| Compound | Symmetry | System | Functional | Remark | Result | measured |
|---|---|---|---|---|---|---|
| ordered In₀.₈Ga₀.₂P | I4̄ | uniaxially strained by -1.5% along [100] | r2SCAN meta-GGA | - | energy difference ΔE with respect to the unstrained lattice 1.308 meV atom⁻¹; tension-positive uniaxial stress -1.122 GPa | - |
| ordered Rb₀.₅K₀.₅NaSe₀.₇₅S₀.₂₅ | I4mm | - | r2SCAN+D4 | doubtful: it includes the strain energy of another functional's geometry | ΔEf -1.29 eV atom⁻¹ | - |
| Bi₃S₃O₂ | I4/mmm | +2.4% isotropic strain within the (001) plane | r2SCAN+D3(BJ) | - | a-axis lattice constant 4.028 Å; lattice parameter c 41.71 Å; crystallographic density Dx 7.413 g/cc; average nearest-neighbor distance 2.419 Å; shortest Bi–X distance (X in the first shell) 2.358 Å; longest Bi–X distance (X = first-shell neighbor) 2.862 Å | unstrained Bi3S3O2 (I4/mmm): a = 3.967, c = 41.285 Å (diffraction) |
| CoB | Pnma | - | PET-OMat-S (machine-learned potential) | - | mean atomic volume 7.8 Å³ per atom | volume 7.86 Å³/atom (diffraction) |
| Hf₄ZnP | I422 | - | r2SCAN meta-GGA | - | (ρλ)_c 12.43 10⁻¹⁶ Ω m² | - |
| lead antimonate (Pb₂Sb₂O₇) | C2/m | - | SevenNet-0 (machine-learned potential) | - | ΔEf -1.26 eV atom⁻¹ | - |
| LiYPdPb | F4̄3m | - | DFT (PBEsol) | without LO-TO splitting | ω_max(Γ) 322 1/cm | - |
| Y₂Rh₆BC | Fm3̄m | - | DFT (PBEsol) | without LO-TO splitting | ω_max(Γ) 650 1/cm | - |
| Co7Al | Fm-3m | -1.5% uniaxial strain along [001] | PBEsol+SOC | - | net magnetization 1.26 μB per atom | - |
| TiVMoSnS₈ | P2/m | - | r2SCAN+D3(BJ) | - | ΔEf -0.93 eV atom⁻¹ | - |
| Rb₂LaBiSe₄ | P2/m | - | vdW-DF3-opt1 | - | mh* (harmonic average over directions) 0.616 m₀ | - |
| Ir₅Pt | Cmmm | - | SevenNet-0 (machine-learned potential) | - | bulk modulus B 307 GPa | - |
| Ir₄PdAuZn₆ | I4/mmm | uniaxially strained by +2% along [001] | PET-MAD-S 1.6 (machine-learned potential) | - | energy difference ΔE with respect to the unstrained lattice 2.179 meV atom⁻¹; tension-positive uniaxial stress 2.395 GPa | - |
| MgGe₂I₆ | C2/m | - | r2SCAN+rVV10 | - | ΔEf -0.88 eV atom⁻¹ | - |
| AgCuAu₂ | Pmm2 | - | BEEF-vdW | - | average DOS within approximately ±0.2 eV of the Fermi level 0.315 states/eV per atom; ⟨vF⟩ 10.65 10⁵ m/s | - |
| BeZn₄Se₃Te₂ | Imm2 | - | r2SCAN+SOC | - | mean atomic volume 23.8 Å³ per atom | - |
| Zn₂CdSe₃ | I2₁2₁2₁ | - | DFT (PBEsol) | - | ΔEf -0.50 eV atom⁻¹ | - |
| calcite-type gallium borate | R3̄c | - | DFT-LDA | - | ΔEf -2.47 eV atom⁻¹ | - |
| La₂AuAl₇ | P4mm | - | HSE06 hybrid DFT | without LO-TO splitting | ω_max(Γ) 398 1/cm | - |
| AgCuHgSnSe₄ | I4̄ | - | PET-OMAD-S (machine-learned potential) | without LO-TO splitting | ω_max(Γ) 217 1/cm | - |
| SrPd₂In | P6₃/mmc | - | HSEsol | - | lowest q = 0 optical phonon frequency ν_opt (minus sign if imaginary) 36.93 1/cm | - |
| ordered CuIn₀.₅Al₀.₅Se₂ | I4̄ | - | DFT-LDA | - | lowest q = 0 optical phonon frequency ν_opt (minus sign if imaginary) 59.91 1/cm | - |
| CdHg₂STe₂ | P3m1 | - | r2SCAN meta-GGA | without LO-TO splitting | ω_max(Γ) 236 1/cm | - |
| Rb2CdF4 | I4/mmm | +0.8% biaxial strain in the (001) plane | r2SCAN+D3(BJ)-ATM | - | energy difference ΔE with respect to the unstrained lattice 0.681 meV atom⁻¹; half-trace of the in-plane stress tensor (compression negative) 0.694 GPa | - |
| Zn₃BN₃ | P4/mmm | - | rSCAN | - | calculated bandgap energy 0.00 eV | - |
| TaW₂C₂ | Immm | - | HSE06 hybrid DFT | without LO-TO splitting | ω_max(Γ) 735 1/cm | - |
| cubic perovskite barium metasilicate | Pm3̄m | - | r2SCAN meta-GGA | doubtful | mh* (harmonic average over directions) 0.950 m₀ | - |
| ordered Sn₀.₄₃₇₅Ge₀.₅₆₂₅ | P3m1 | - | r2SCAN meta-GGA | - | ΔEf 0.08 eV atom⁻¹ | - |
| ZnSnPAs | R3m | - | r2SCAN meta-GGA | doubtful: the gap is so narrow that the bands may be inverted | electron effective mass 0.05 m₀ | - |
| Cs₂CaBrClI₂ | Immm | - | r2SCAN meta-GGA | - | average distance from Br to its 2 nearest neighbors 2.871 Å | - |
| Ta₂GaC | R3m | - | r2SCAN meta-GGA | - | average DOS within approximately ±0.2 eV of the Fermi level 0.328 states/eV per atom; ⟨vF⟩ 5.773 10⁵ m/s | - |
| MgY₃C | Pm3̄m | uniaxially strained by +3% along [110] | HISS+SOC | without LO-TO splitting | ω_max(Γ) 336 1/cm | - |